First-principles data

Calculations on bixbyite manganese sesquioxide (space group Ia-3) with DFT (PBEsol) yield a largest spin moment on one atom of 3.759 μB. When Mn2O3 (Pbca) is measured, the ordered moment is 3.1 μB (for Mn, 2 K, neutron powder diffraction). Calculations on strontium titanium niobium oxide (Sr2TiNbO6) (space group P4/mmm) ((001)-plane biaxial strain: -2%) with PET-OMat-S (machine-learned potential) yield a volume of 12.7 Å³ per atom. Calculations on Ni3Au3Sn2 intermetallic (space group Pm) ((001)-plane biaxial strain: +1%) with MACE-MPA-0 (machine-learned potential) yield an energy relative to the unstrained cell of 1.129 meV/atom and a mean in-plane stress, positive in tension of 1.129 GPa. Calculations on SrCdDySbO6 (space group F-43m) with DFT (PBE) yield a density of 6.643 g/cm³, a mean distance to the nearest neighbour of 2.201 Å, a lattice constant a of 8.341 Å and a mean distance from the Cd site to its 12 nearest neighbours of 2.950 Å. With EAM (force field), we obtain for Fe2CoCu (space group Pmmm) (remark: without LO-TO splitting) a top optical phonon of 284 cm⁻¹. Calculations on a two-dimensional crystal of In2S3 (indium(III) sulfide) with TPSS yield a calculated band gap of 1.97 eV. Calculations on Ga4SeTe5 (space group R-3m) (constrained to the Sb4SeTe5 lattice) with rev-vdW-DF2 yield a mean distance to the nearest neighbour of 2.860 Å and a mean distance from the Ga site to its 6 nearest neighbours of 2.937 Å. Calculations on GaSi2VO8 (space group I-4m2) with SevenNet-l3i5 (machine-learned potential) (remark: without LO-TO splitting) yield a top optical phonon of 953 cm⁻¹. With DFT (PBE), we obtain for rock-salt lanthanum arsenide (space group Fm-3m) (ε_[111] = +1%, uniaxial) an energy relative to the unstrained cell of 0.671 meV/atom and a uniaxial stress, positive in tension of 0.770 GPa. Calculations on yttrium indium nitride (YInN2) (space group R-3m) with DFT (PBE) yield a mean electronic relative permittivity of 8.687. Calculations on K2FeCoSe4 (space group C2) with DFT (PBE) yield a lattice constant a of 7.293 Å, a lattice constant b of 11.76 Å, a lattice constant c of 5.543 Å, a density of 3.848 g/cm³, a mean distance to the nearest neighbour of 2.603 Å and a β of the conventional cell of 112.6 °. With PBE0@PBE, we obtain for lonsdaleite (carbon) ((0001)-plane biaxial strain: +1.6%) a calculated band gap of 5.16 eV. When unstrained C (diamond, Fd-3m) is measured, the band gap is 5.45 eV. With DFT (r2SCAN), we obtain for Y2OTe2 (space group P-6m2) an energy of formation of -2.15 eV per atom. With DFT (PBE), we obtain for ScAlSi2O7 (space group C2) (remark: doubtful) a hole mass (harmonic mean over directions) of 2.696 m_e. With DFT (PBE), we obtain for lithium thallium telluride (Li3TlTe3) (space group Pm-3m) ((111)-plane biaxial strain: +0.5%) a density of states within about 0.2 eV of the Fermi level of 0.437 states/eV per atom, an energy relative to the unstrained cell of 0.140 meV/atom and a mean in-plane stress, positive in tension of 0.127 GPa. With DFT-LDA, we obtain for Zn3S2Se (space group Cc) (ε_[100] = -1.6%, uniaxial) a calculated smallest direct gap of 1.798 eV.